{"compound": "orthorhombic Br3H4NPb", "space_group": "Pnma, orthorhombic", "method": "r²SCAN+rVV10", "theoretical bandgap [eV]": 3.06}
{"compound": "Nb5Ga4", "space_group": "P63/mcm", "system": "(10-12) surface", "method": "r²SCAN", "work function Φ [eV]": 4.02}
{"compound": "cubic GaLiMgPd", "space_group": "F-43m, cubic", "method": "r²SCAN+rVV10", "crystallographic density D_x [g/cm³]": 5.79, "energy above the convex hull of competing phases [meV/atom]": -8, "cohesion energy [eV per atom]": 3.28, "density of states at the Fermi energy [per eV per atom]": 0.31}
{"compound": "cubic AlAs8Ga7", "space_group": "F-43m, cubic", "system": "point defect Ni_Ga", "method": "r²SCAN, against HSE06's band edges", "acceptor charge transition level referenced to the VBM [eV]": 0.45, "depth of the deepest CTL from the closest band edge [eV]": 0.45}
{"compound": "tetragonal AgIn2SbTe2", "space_group": "I-4m2, tetragonal", "method": "QSGW", "theoretical bandgap [eV]": 0.73}
{"compound": "Sc7As2Te2", "space_group": "Imm2", "system": "(010) surface", "method": "r²SCAN", "remark": "on the Sc side of (010)", "r2SCAN H2O(g) dissociative chemisorption barrier [eV]": 0.00}
{"compound": "monoclinic Ba7Ga32O56Zn", "space_group": "C2, monoclinic", "system": "no spin", "method": "r²SCAN", "crystallographic density D_x [g/cm³]": 4.89, "cohesion energy [eV per atom]": 5.00}
{"compound": "triclinic Mo3Nb8O32Rh", "space_group": "P1, triclinic", "method": "r²SCAN", "remark": "the magnetic order is undecided", "largest atom-resolved magnetic moment [Bohr magnetons]": 0.87, "J_s [T]": 0.06, "energy gain of the FM state over the most stable alternative spin configuration [meV per magnetic atom]": 0.0}
{"compound": "(101) triclinic As8LiO32Sr3Zr4 surface", "space_group": "P1, triclinic", "method": "r²SCAN", "surface formation energy [J/m^2]": 0.49}
{"compound": "triclinic Ca12MoO32V7", "space_group": "P1, triclinic", "method": "HSE", "theoretical E_g^dir [eV]": 2.15}
{"compound": "triclinic CrO48Pb16Zr15", "space_group": "P1, triclinic", "method": "r²SCAN", "bulk modulus K [GPa]": 85}
{"compound": "orthorhombic BeHf4O32Sr23", "space_group": "Cmmm, orthorhombic", "method": "r²SCAN", "total magnetic moment per atom [μB/atom]": 0.00}
{"compound": "(3-2-12) rhombohedral CoN32Si15 surface", "space_group": "R-3, rhombohedral", "method": "r²SCAN", "surface formation energy [J/m^2]": 3.21}
{"compound": "orthorhombic BMn2Re", "space_group": "Cmcm, orthorhombic", "method": "r²SCAN", "largest atom-resolved magnetic moment [Bohr magnetons]": 2.56, "J_s [T]": 0.00, "absolute value of the spin polarization at E_F [%]": 0.00, "energy gain of the FM state over the most stable alternative spin configuration [meV per magnetic atom]": -156}
{"compound": "MgZnSnO4", "space_group": "Imma", "method": "HSE", "E_f [eV per atom]": -1.98}
{"compound": "monoclinic Bi5Ga2O12", "space_group": "C2/m, monoclinic", "method": "r²SCAN", "crystal elongation from the Wulff construction": 1.06, "Wulff shape flatness": 1.18, "area fraction of the dominant facet family in the Wulff shape [%]": 37, "weighted surface energy of the Wulff shape [J/m^2]": 0.489, "ΔE_f (5 nm particle) [eV per atom]": -1.304, "particle sphericity from the Wulff construction": 0.90}
{"compound": "Zr3InC", "space_group": "Cmcm", "system": "(010) surface", "method": "r²SCAN", "work function Φ [eV]": 3.95}
{"compound": "monoclinic As3Be2PSi2", "space_group": "C2, monoclinic", "method": "r²SCAN", "E_f [eV per atom]": -0.33}
{"compound": "hcp Zn", "space_group": "P63/mmc", "method": "r²SCAN", "V/N [Å³/atom]": 14.3, "observed": "volume = 15.21 Å³/atom (diffraction)"}
{"compound": "orthorhombic AsLa3S6", "space_group": "Cmc21, orthorhombic", "method": "r²SCAN", "shear modulus G [GPa]": 19, "Young's modulus E [GPa]": 49}
{"compound": "MoGaSi", "space_group": "Cmcm", "method": "r²SCAN", "crystallographic density D_x [g/cm³]": 7.46, "cohesion energy [eV per atom]": 4.57, "density of states at the Fermi energy [per eV per atom]": 0.197}
{"compound": "catamarcaite (Cu6GeS8W)", "method": "r²SCAN", "shear modulus G [GPa]": 29, "Young's modulus E [GPa]": 75}
{"compound": "CaNi3ZnAl", "space_group": "P2/m", "system": "interstitial He", "method": "r²SCAN", "binding energy E_b of one inserted He atom [eV]": -1.47, "effective volume of one added helium atom [Å³]": 4.3, "net cell magnetic moment change ΔM for one added He atom [Bohr magnetons]": 0.00}
{"compound": "In15VSe16S8", "space_group": "Cm", "method": "r²SCAN+rVV10", "crystallographic density D_x [g/cm³]": 4.20, "energy above the convex hull of competing phases [meV/atom]": 115, "cohesion energy [eV per atom]": 3.43}